Calculated properties

[r2SCAN] Li7 Nb12 O24 (space group P1̄): average volume per atom = 10.9 Å^3/atom
[r2SCAN+rVV10] Cs2S3 (space group Cmc21): average volume per atom = 33.4 Å^3/atom [observed: volume 34.21 Å³/atom (diffraction)]